Compound & Symmetry & Case & Functional & Remark & Calculated smallest direct gap [eV] & experiment \\
\hline
hexagonal CdSe & - & - & HSE06+D3(BJ) & - & 1.644 & band gap 1.74 eV (α, 298 K) \\
pyrophanite (MnTiO3) & - & strained +2.25% in shear between [1-100] and [11-20] & GGA-PBE & - & 1.425 & - \\
PbSi2N4 & P21/m & - & GFN1-xTB (tight binding) & - & 1.027 & - \\
rhombohedral LiAg3H4F8 & R-3m & external pressure of 1.5 GPa & PBE0@PBE & - & 4.670 & - \\
antifluorite Li2S & Fm-3m & ε_biax = -2% in the (001) plane & HSE06@PBE & - & 5.543 & - \\
rhombohedral AlVC2 & R3m & - & GW (G0W0 from PBE) & - & 2.133 & - \\
cubic Mg3ZnO4 & Pm-3m & - & PBE+D4 & - & 3.156 & - \\
rutile MgF2 & P42/mnm & - & GW (G0W0 from PBE) & - & 11.07 & optical gap 11.8 eV (single crystal) \\
orthorhombic Cs2PbO3 & Cmcm & ε_biax = +3% in the (001) plane & HSE06@PBE & - & 2.780 & - \\
2H-AlP & - & - & HSE06@PBE & - & 3.231 & AlP (zincblende, F-43m): smallest direct gap 3.62 eV (300 K, excitonic gap, photoluminescence) \\
monoclinic W4S5Se3 & Pm & ε_biax = +2% in the (001) plane & HSE06@PBE & - & 1.704 & - \\
Na2SO4 & Cmcm & - & B3LYP & - & 7.198 & - \\
orthorhombic CsCu2Cl3 & Cmcm & - & HSE & - & 3.685 & CsCu2Cl3 (Cmcm): optical gap 4.33 eV (film, 90 K, optical absorption) \\
wurtzite SiGe & - & - & GW (G0W0 from PBE) & - & 0.921 & - \\
rhombohedral CdZn4SSe4 & R3m & -1.5% [0001] uniaxial strain & GGA-PBE & - & 0.808 & - \\
monoclinic LiSbSe2 & Cm & ε_biax = +3% in the (001) plane & B3LYP & doubtful: the step to a band edge, which was taken from another method's bands, may not hold here & 0.992 & - \\